{"formula": "orthorhombic GdTaB4", "sg": "Pbam, orthorhombic", "xc": "DFT-r2SCAN", "energy of formation [eV per atom]": -0.66}
{"formula": "Ti2Se5", "sg": "P-3m1", "xc": "r2SCAN+rVV10", "energy of formation [eV per atom]": -1.08}
{"formula": "monoclinic CrTa17N9", "sg": "Cm, monoclinic", "xc": "DFT-r2SCAN", "energy of formation [eV per atom]": -0.89}
{"formula": "tetragonal Fe3Pt2", "sg": "P4/mmm, tetragonal", "xc": "DFT-r2SCAN", "energy of formation [eV per atom]": -0.27}
{"formula": "tetragonal La(TeO2)(SO4)", "sg": "P-421m, tetragonal", "xc": "r2SCAN+rVV10", "energy of formation [eV per atom]": -1.98}
{"formula": "trigonal HgSeS3", "sg": "P31, trigonal", "xc": "DFT-r2SCAN", "energy of formation [eV per atom]": -0.03}
{"formula": "triclinic Rh2WO7", "sg": "P-1, triclinic", "xc": "r2SCAN+rVV10", "energy of formation [eV per atom]": -1.46}
{"formula": "KTlHfTiTe4", "sg": "P2/m", "xc": "DFT-r2SCAN", "energy of formation [eV per atom]": -0.88}
{"formula": "VO2", "sg": "P42/m", "xc": "r2SCAN+U", "energy of formation [eV per atom]": -2.46, "expt.": "VO2 (P21/c): formation enthalpy -713 kJ/mol (298 K)"}
{"formula": "monoclinic ordered Hg0.5Zn0.5As2", "sg": "C2, monoclinic", "xc": "DFT-r2SCAN", "energy of formation [eV per atom]": -0.06}
{"formula": "tetragonal TiVN2", "sg": "P4/nmm, tetragonal", "xc": "DFT-r2SCAN", "energy of formation [eV per atom]": -1.60}
{"formula": "rhombohedral CsRb3CaCr3Br6Cl6", "sg": "R-3, rhombohedral", "xc": "r2SCAN+rVV10", "energy of formation [eV per atom]": -1.83}
{"formula": "orthorhombic CuFe5N4", "sg": "Cmc21, orthorhombic", "xc": "DFT-r2SCAN", "energy of formation [eV per atom]": -0.04}
{"formula": "Ni2AuF6", "sg": "P21/c", "xc": "r2SCAN+U", "energy of formation [eV per atom]": -1.79}
{"formula": "trigonal PdCrSe3", "sg": "P3, trigonal", "xc": "r2SCAN+rVV10", "energy of formation [eV per atom]": -0.54}
{"formula": "monoclinic Sn6Ge", "sg": "C2/c, monoclinic", "xc": "DFT-r2SCAN", "energy of formation [eV per atom]": 0.02}
{"formula": "triclinic CsBaYAl2V8Si14O46", "sg": "P1, triclinic", "xc": "r2SCAN+U+rVV10", "energy of formation [eV per atom]": -2.92}
{"formula": "Mg2Ga2S5", "sg": "P-3m1", "xc": "r2SCAN+rVV10", "energy of formation [eV per atom]": -1.22}
{"formula": "tetragonal ScZrTa3C5", "sg": "I4mm, tetragonal", "xc": "DFT-r2SCAN", "energy of formation [eV per atom]": -0.78}
{"formula": "Pd2In3", "sg": "P-3m1", "xc": "DFT-r2SCAN", "energy of formation [eV per atom]": -0.56, "expt.": "formation enthalpy -285 kJ/mol, or -0.591 eV per atom (at 300 K, by direct drop calorimetry)"}
{"formula": "orthorhombic Ga8Si", "sg": "Imma, orthorhombic", "xc": "DFT-r2SCAN", "energy of formation [eV per atom]": 0.04}
{"formula": "ScSi3N5", "sg": "Pna21", "xc": "DFT-r2SCAN", "energy of formation [eV per atom]": -1.32}
{"formula": "orthorhombic Cu2GeTe3", "sg": "Imm2, orthorhombic", "xc": "r2SCAN+rVV10", "energy of formation [eV per atom]": -0.10, "expt.": "Cu2GeTe3 (phase not stated): formation enthalpy -92 kJ/mol (298 K, EMF)"}
{"formula": "rhombohedral Li7O3", "sg": "R-3, rhombohedral", "xc": "DFT-r2SCAN", "energy of formation [eV per atom]": -1.72}
{"formula": "monoclinic TiTl2", "sg": "C2/m, monoclinic", "case": "NSP calculation", "xc": "optB86b-vdW", "energy of formation [eV per atom]": 0.35}
{"formula": "CuGaO2", "sg": "Pna21", "xc": "r2SCAN+U+rVV10", "energy of formation [eV per atom]": -1.47}
{"formula": "orthorhombic NaAlGe", "sg": "Pnma, orthorhombic", "xc": "HSEsol", "energy of formation [eV per atom]": -0.20}
{"formula": "tetragonal Al2BiSb", "sg": "P-4m2, tetragonal", "xc": "r2SCAN+rVV10", "energy of formation [eV per atom]": -0.10}
{"formula": "orthorhombic NiGa2Nb8Te8", "sg": "I222, orthorhombic", "xc": "r2SCAN+rVV10", "energy of formation [eV per atom]": -0.51}
{"formula": "orthorhombic Ca2Y2O5", "sg": "Pnma, orthorhombic", "xc": "DFT-r2SCAN", "energy of formation [eV per atom]": -3.52}
{"formula": "ReFe6B3", "sg": "P63mc", "xc": "DFT-r2SCAN", "energy of formation [eV per atom]": -0.13}
{"formula": "CoSnF4", "sg": "P21", "xc": "r2SCAN+U+rVV10", "energy of formation [eV per atom]": -2.37}